Calculated properties

| crystal | space group | system | method | remark | result | measured |
|---|---|---|---|---|---|---|
| CaNiO₆Si₂ clinopyroxene | - | -1% [001] uniaxial strain | DFT-PBE | - | lattice parameter along the a axis 9.877 Å; b 9.011 Å; c-axis lattice parameter 5.243 Å; ρ 3.711 g/cm³; ⟨d_NN⟩ 1.744 Å; shortest center-to-vertex distance in the Si coordination polyhedron 1.607 Å | CaNiO6Si2 (C2/c): a = 9.734, b = 8.891, c = 5.228 Å (single crystal, single-crystal X-ray diffraction, on the paper's own axes) |
| AlN₆Sc₄Y | Pm | - | hybrid DFT (HSE06) | - | calculated minimum vertical band gap 1.161 eV | - |
| Al₂CHgSi | P3m1 | under 3 GPa | DFT (LDA) | - | calculated band gap 0.00 eV | - |
| Ag₃LiO₁₂V₄ | Cm | - | DFT (r2SCAN) | - | magnetization M 0.00 μ_B/atom | - |
| ceria (CeO₂) | - | +1% [110] uniaxial strain | PBE+D3(BJ) | without LO-TO splitting | ω_max(Γ) 416 cm^-1 | unstrained CeO2 (cubic fluorite, Fm-3m): highest zone-centre phonon 462 cm⁻¹ (powder, Raman spectroscopy) |
| CoCuNi | Fmm2 | - | PET-OMat-S (machine-learned potential) | - | V/N 11.2 Å^3/atom | - |
| SiGe | R-3m | +0.75% biaxial strain in the (0001) plane | MACE-MPA-0 (machine-learned potential) | - | energy relative to the unstrained structure 1.353 meV/atom; direction-averaged in-plane stress σ_ip (positive for tension) 1.313 GPa | - |
| gamma-H₂V | - | - | DFT-PBEsol | - | ρ 4.868 g/cm³; ⟨d_NN⟩ 1.804 Å; lattice parameter along the a axis 4.165 Å; average V-site bond length (8 nearest neighbors) 1.804 Å | density 4.51 g/cm³, a = 4.24 Å (γ, fcc dihydride) |
| Se₂V | - | freestanding sheet, under an in-plane biaxial strain of -1% | hybrid DFT (HSE06) | - | magnetization M 0.33 μ_B/atom | - |
| Al₂BaO₆Zr | P4/mmm | - | DFT-PBEsol | - | V/N 10.5 Å^3/atom | - |
| Hf₃S₅Se₃Zr | Pm | +3% [100] uniaxial strain | PBE+D3(BJ) | - | d_max from Zr to its first coordination shell 2.718 Å; mean transverse strain ε_trans -0.521 % | - |
| Pb₃STe₂ | Cmmm | - | DFT-PBEsol | - | ρ 8.095 g/cm³; ⟨d_NN⟩ 3.061 Å; lattice parameter along the a axis 6.301 Å; b 18.79 Å; c-axis lattice parameter 6.300 Å | - |
| AuCo₃ | Pm-3m | - | DFT (LDA) | - | V/N 11.9 Å^3/atom | - |
| ZrSnS2Se2 | - | sheet, +1.2% biaxial strain in its plane | WC | - | average DOS within approximately ±0.2 eV of the Fermi level 0.170 states/eV per atom | - |
| BN | F-43m | -2.4% biaxial strain in the (001) plane | DFT-PBE | - | ρ 3.598 g/cm³; ⟨d_NN⟩ 1.550 Å; shortest center-to-vertex distance in the N coordination polyhedron 1.550 Å; d_max from N to its first coordination shell 1.550 Å; (001) out-of-plane strain 1.022 % | unstrained BN (zincblende, F-43m): density 3.45 g/cm³ (experimental, not X-ray) |
| HfPtTe₄ | P2/m | - | SevenNet-l3i5 (machine-learned potential) | doubtful: it includes the strain energy of another functional's geometry | ΔE_f -0.56 eV atom⁻¹ | - |
| ordered W₀.₅Mo₀.₅Te₂ | P-6m2 | - | rev-vdW-DF2 | - | arithmetic mean of the Voigt and Reuss shear moduli 32.03 GPa; Young's modulus E in the Hill approximation 75.94 GPa; elastic tensor component C11 129.6 GPa; elastic tensor component C12 28.64 GPa; elastic tensor component C13 11.83 GPa | - |
| AsTa | I4₁md | constrained to the MoAs lattice | SevenNet-0 (machine-learned potential) | - | arithmetic mean of the Voigt and Reuss shear moduli 53.13 GPa; Young's modulus E in the Hill approximation 147.4 GPa; elastic tensor component C11 316.9 GPa; elastic tensor component C12 219.2 GPa; elastic tensor component C13 179.1 GPa; elastic tensor component C33 231.2 GPa | - |
| AsIn₃PSb | Imm2 | - | DFT (r2SCAN) | without LO-TO splitting | ω_max(Γ) 289 cm^-1 | - |
| CdLi₂S₄Sn | Pmn2₁ | (010) in-plane biaxial strain of +3% | mBJ | - | calculated minimum vertical band gap 2.894 eV | unstrained CdLi2S4Sn (Pmn21): optical gap 3.26 eV (diffuse-reflectance spectroscopy) |
| MoS₄Ta | R3m | - | PBE+D3(BJ) | - | ΔE_f -1.08 eV atom⁻¹ | - |
| Al₅CoW₂ | P4/mmm | +1% [100] uniaxial strain | MACE-MPA-0 (machine-learned potential) | - | V/N 14.2 Å^3/atom | - |
| BrCNaSr₂ | P4mm | - | PET-MAD-S 1.6 (machine-learned potential) | - | K_0 21 GPa | - |
| LiTi2Se4 | Fd-3m | - | DFT-PBEsol | - | V/N 20.8 Å^3/atom | - |
| CdMgO₃Zn | P3m1 | - | DFT-PBEsol | - | average electron effective mass 0.16 m₀ | - |
| Mg₂S₃SeZn₂ | P3m1 | - | HSE06@PBE | - | calculated minimum vertical band gap 3.042 eV | - |
| rocksalt LaTe | - | - | DFT-PBE | - | V/N 34.1 Å^3/atom | volume 33.32 Å³/atom (diffraction) |
| MoReS₄ | - | freestanding sheet | DFT (r2SCAN) | - | average DOS within approximately ±0.2 eV of the Fermi level 0.599 states/eV per atom | - |
| Al₂Mn₂PbSi | P4mm | AFM, alternating (001) planes | DFT (LDA) | - | average DOS within approximately ±0.4 eV of the Fermi level 0.753 states/eV per atom; maximum site-projected spin moment 1.415 μB; E − E_FM (FM-initialized reference) 5.75 meV per Mn atom | - |
| CuLi | Pm-3m | constrained to the LiAu lattice | LAK | - | average DOS within approximately ±0.2 eV of the Fermi level 0.300 states/eV per atom; mean Fermi velocity ⟨v_F⟩ 8.738 10⁵ m/s | - |
| ordered In₀.₂₅Ga₀.₇₅Sb | Pm | - | DFT-PBE | doubtful | θ_D from elastic constants 222.5 K | - |
| GeSb₂Se₂Te₂ | - | freestanding sheet | HSE06@PBE | doubtful: the step to a band edge, which was taken from another method's bands, may not hold here | calculated band gap 0.30 eV | - |